First-principles data

## AlGa₄N₅ (R3m)
PET-MAD-S 1.6+D3(BJ) (machine-learned potential) results
Voigt–Reuss–Hill shear modulus: 115.4 GPa
Young's modulus (Voigt–Reuss–Hill average): 289.6 GPa
c11: 387.2 GPa
c12: 119.0 GPa
c13: 83.11 GPa
c33: 422.4 GPa

## AlK₃P₂ (Ibam), (001) in-plane biaxial strain of +2.4%
vdW-DF-cx results
E(ε) − E(0): 4.672 meV atom⁻¹
average in-plane stress (tensile positive): 1.055 GPa

## YSrSi₄ (I4̄m2)
HSE06 hybrid DFT results
bulk modulus B0: 73 GPa

## Bi₂Au₂Ba (P2₁/m)
HSE06 hybrid DFT results
heat of formation: -0.57 eV atom⁻¹

## Rb₃KH₄Po₄ (Imm2)
DFT-LDA results
heat of formation: -0.53 eV atom⁻¹

## CdMg₄S₅ (I4̄m2)
DFT-LDA results
V/N: 22.2 Å3/atom

## KHI₂ (I4/mcm)
r2SCAN meta-GGA results
V/N: 35.0 Å3/atom

## wurtzite-stannite Cu₂MnSiS₄
AM05+U results
largest on-site spin moment: 4.513 μ_B
expt.: ordered moment 4.1 μB (for Mn, 2 K, neutron powder diffraction)